Simulation summary

Au2In2S3Se (space group Cm)
functional: PBEsol
mean atomic volume: 25.9 Å³ per atom

Cd3Se7Zn4 (space group R3)
functional: r2SCAN
mean atomic volume: 25.2 Å³ per atom

Ag3AsNa3Sb (space group R3m)
functional: SCAN
mean atomic volume: 24.2 Å³ per atom

IrRu (space group Pmmn)
functional: HSE06
mean atomic volume: 13.6 Å³ per atom

ordered ZrTe0.25Se0.75 (space group I4mm)
functional: r2SCAN+D3(BJ)-ATM
mean atomic volume: 22.1 Å³ per atom

Si2CN4 (space group Aea2), +0.5% biaxial strain in the (001) plane
functional: r2SCAN
mean atomic volume: 13.3 Å³ per atom

ordered ZnS0.5Se0.5 (space group P-4m2), +2.4% biaxial strain in the (001) plane
functional: LDA
mean atomic volume: 20.3 Å³ per atom

zinc indium selenide (ZnIn2Se4) (space group P-42m), -2% biaxial strain in the (001) plane
functional: LDA
mean atomic volume: 25.2 Å³ per atom
experimental value: unstrained ZnIn2Se4 (I-4): volume 26.60 Å³/atom (diffraction)

AlBaIn (space group I4/mmm)
functional: r2SCAN+SOC
mean atomic volume: 31.9 Å³ per atom

AsIn4NP2 (space group R3m), at 2 GPa
functional: GFN1-xTB (tight binding)
mean atomic volume: 23.7 Å³ per atom

Br6CaIn2Pb (space group R3)
functional: r2SCAN+SOC
mean atomic volume: 36.9 Å³ per atom

Ag3Sn (space group Pm-3m)
functional: LDA
mean atomic volume: 17.4 Å³ per atom
experimental value: Ag3Sn (Pmmn): volume 18.49 Å³/atom (diffraction)

zincblende zinc monoxide, +3% uniaxial strain along [001]
functional: Tersoff (force field)
mean atomic volume: 11.9 Å³ per atom
experimental value: unstrained ZnO (P63mc): volume 11.90 Å³/atom (298 K, diffraction)

AlBCu2Se4 (space group I-4), -3% uniaxial strain along [001]
functional: PBEsol
mean atomic volume: 18.7 Å³ per atom

tellurium(VI) oxide (TeO3) (space group R-3c)
functional: LDA
mean atomic volume: 11.3 Å³ per atom
experimental value: volume 11.35 Å³/atom (diffraction)

MnP-type nickel monogermanide, +3% uniaxial strain along [010]
functional: SOGGA11
mean atomic volume: 14.5 Å³ per atom
experimental value: unstrained NiGe (Pnma): volume 13.40 Å³/atom (diffraction)